Simulation summary

## SnSi3 (space group P3m1)
GFN1-xTB (tight binding) results
volume: 24.1 Å³/atom

## TiRhNiAl (space group P4mm)
MACE-MPA-0 (machine-learned potential) results
shear modulus (Hill average): 55.08 GPa
Young's modulus (Hill average): 149.9 GPa
elastic constant C11: 210.8 GPa
elastic constant C12: 163.3 GPa
elastic constant C13: 156.3 GPa
elastic constant C33: 247.6 GPa

## InAlPAs (space group Pmm2), -1% biaxial strain in the (001) plane
r2SCAN+D4 results
volume: 23.7 Å³/atom

## CuIr (space group P4/mmm)
r2SCAN meta-GGA results
lowest optical phonon at the zone centre (negative if imaginary): 163.4 cm⁻¹
resistivity from phonons at 300 K (in the basal plane): 14.39 μΩ cm
resistivity from phonons at 300 K (along c): 20.20 μΩ cm
electron-phonon coupling constant λ: 0.684
electrons' mean free path at 300 K: 3.370 nm

## graphite (C) (space group P63/mmc), at 8 GPa
rev-vdW-DF2 results
elastic constant C44: 14.45 GPa
Poisson's ratio (Hill average): 0.227
measured: C (graphite, P63/mmc) at ambient pressure: C44 4.6 GPa, Poisson's ratio 0.31 (polycrystal, 298 K, isotropic graphite, extrapolated to zero porosity)

## gamma-TiAl (space group P4/mmm), +3% biaxial strain in the (001) plane
GGA-PBEsol results
strain normal to the (001) plane: -3.514 %

## NaIn (space group Fd-3m), -1.2% biaxial strain in the (001) plane
GGA-PBEsol results
density: 4.720 g/cm³
mean distance to the nearest neighbour: 3.158 Å
shortest distance from In to its first shell of neighbours: 3.158 Å
longest distance from In to its first shell of neighbours: 3.158 Å
strain normal to the (001) plane: 1.647 %
measured: unstrained NaIn (B32, Fd-3m): density 4.7 g/cm³

## B1 muriate of potash
GGA-PBEsol results
bulk modulus: 19 GPa
measured: bulk modulus 17.35 GPa (295 K)

## antifluorite dipotassium telluride, at 1.5 GPa
HSE06@PBE results
calculated smallest direct gap: 3.279 eV

## beryllium telluride (space group F-43m), -1.6% biaxial strain in the (001) plane
PBEsol on HSE06 bands + spin-orbit coupling results
electron mobility at 300 K (mean over directions): 539.5 cm²/(V s)
electron mobility at 300 K (in the strained plane, on average): 436.9 cm²/(V s)
electron mobility at 300 K (normal to the strained plane): 744.9 cm²/(V s)
hole mobility at 300 K (mean over directions): 1186 cm²/(V s)
hole mobility at 300 K (in the strained plane, on average): 1245 cm²/(V s)
hole mobility at 300 K (normal to the strained plane): 1068 cm²/(V s)
measured: unstrained BeTe (zincblende, F-43m): hole mobility 20 cm²/(V s) (298 K)

## CaPd$_5$ (space group P6/mmm)
GGA-PBEsol results
resistivity at 300 K: 17.3 μΩ cm

## L11 PtCu, +3% biaxial strain in the (0001) plane
GGA-PBEsol results
remark: doubtful
density of states within about 0.2 eV of the Fermi level: 0.505 states/eV per atom

## zinc-blende beryllium monosulfide (space group F-43m), +1.6% uniaxial strain along [111]
GGA-PBEsol results
electron effective mass: 0.36 m_e

## TiNbN$_2$ (space group P-6m2)
MACE-MPA-0 (machine-learned potential) results
bulk modulus: 326 GPa

## normal spinel magnesium aluminium oxide
GGA-PBEsol results
lowest optical phonon at the zone centre (negative if imaginary): 254.3 cm⁻¹
mean lattice thermal conductivity at 300 K: 34.39 W/(m K)
mean lattice thermal conductivity at 300 K with a single isotope of each element: 34.81 W/(m K)
measured: thermal conductivity 0.15 W/(cm K) (spinel, single crystal, 298 K)

## magnesium germanium nitride (space group R3m), +0.75% biaxial strain in the (0001) plane
GGA-PBEsol results
shear modulus (Hill average): 69.10 GPa
Young's modulus (Hill average): 176.4 GPa
elastic constant C11: 247.3 GPa
elastic constant C12: 86.53 GPa
elastic constant C13: 56.43 GPa

## B2 cobalt monoaluminide (space group Pm-3m), -1% biaxial strain in the (001) plane
GGA-PBEsol results
calculated band gap: 0.00 eV
measured: unstrained CoAl (Pm-3m): band gap 0 eV (metallic, no gap)

## ordered Ga$_{0.5}$Al$_{0.5}$N (space group P4/mmm)
PBE0@PBE results
calculated band gap: 3.08 eV

## parascandolaite (potassium trifluoromagnesate), +2.4% biaxial strain in the (001) plane, other dimensions held
HSE06 hybrid DFT results
calculated band gap: 9.15 eV

## cassiterite (tin(IV) oxide)
GGA-PBEsol results
lattice constant a: 4.773 Å
lattice constant c: 3.217 Å
density: 6.830 g/cm³
mean distance to the nearest neighbour: 2.067 Å
measured: a = 4.738, c = 3.188 Å (rutile, 299 K, X-ray diffraction), density 6.99 g/cm³ (cassiterite, gem-quality mineral)

## gold (space group Fm-3m)
GGA-PBEsol results
volume: 17.0 Å³/atom
measured: volume 16.88 Å³/atom (293 K, diffraction)

## ordered Ga$_{0.5}$Al$_{0.5}$P (space group P3m1), -1% biaxial strain in the (0001) plane
GFN1-xTB (tight binding) results
energy relative to the unstrained cell: 2.175 meV/atom
mean in-plane stress, positive in tension: -1.626 GPa

## fluorite-type lanthanum dihydride, -1% biaxial strain in the (001) plane
GGA-PBE results
lowest optical phonon at the zone centre (negative if imaginary): 810.0 cm⁻¹

## orthorhombic SiS2 (space group Ibam), +1.2% biaxial strain in the (100) plane
MACE-MPA-0+D3(BJ) (machine-learned potential) results
energy relative to the unstrained cell: 1.606 meV/atom
mean in-plane stress, positive in tension: 0.873 GPa